Task: estimate the HSE06+D3(BJ) result for SnP (tin phosphide) (space group R$\bar{3}$m) (remark: doubtful).
Answer: computed E$_{gap}$ 0.25 eV

Q: What does r²SCAN give for intermetallic Ta$_{5}$V$_{4}$Co (space group P4/mmm) (in the Ta$_{5}$Mn$_{4}$Co lattice)?
A: The near-Fermi-level density of states (DOS, window half-width ≈ 0.2 eV) is 1.137 states/eV per atom.

Measurements on TiO2 (P42/mnm) find a volume of 10.39 Å³/atom (300 K, diffraction).
Task: estimate the rigid-ion Morse (force field) result for TiO$_{2}$(B) (remark: doubtful: it relaxed to a cell whose proportions differ from the given one's by over 8%).
Answer: atomic volume 12.3 Å^3/atom

Task: estimate the BEEF-vdW result for intermetallic La$_{4}$CoPdSn$_{8}$ (space group Cm) (remark: doubtful: it includes the strain energy of another functional's geometry).
Answer: formation energy per atom -0.62 eV atom⁻¹

Task: estimate the Stillinger-Weber (force field) result for Zn$_{4}$Hg$_{3}$Se$_{3}$Te$_{4}$ (space group R3m) (+2% biaxial strain in (0001), no Poisson relaxation).
Answer: elastic strain energy 7.662 meV per atom and ⟨σ$_{∥}$⟩ (tension positive) 2.137 GPa

Q: What does GGA-PBEsol give for PbBi$_{2}$O$_{6}$ (lead bismuth oxide) (space group P$\bar{3}$1m) (in the CaBi$_{2}$O$_{6}$ lattice)?
A: The elastic modulus C$_{33}$ is 105.3 GPa, the elastic modulus C$_{44}$ is 47.94 GPa, the Hill-averaged Poisson ratio is 0.351, the polycrystalline longitudinal elastic wave velocity v$_{l}$ is 4.318 km/s, the shear sound speed (polycrystalline) is 2.071 km/s and the Θ$_{D}$ (elastic) is 282.7 K.

Q: What does MS2 give for ordered TaSi$_{1.5}$Ge$_{1.5}$C (space group R3m)?
A: The computed E$_{gap}$ is 0.00 eV.

Q: What does GGA-PBEsol give for intermetallic MnFe$_{2}$Al$_{4}$ (space group R$\bar{3}$m) (pressurized to 20 GPa) (remark: doubtful)?
A: The near-Fermi-level density of states (DOS, window half-width ≈ 0.4 eV) is 0.442 states/eV per atom and the max. atomic spin moment m$_{s}$ is 2.598 μ_B.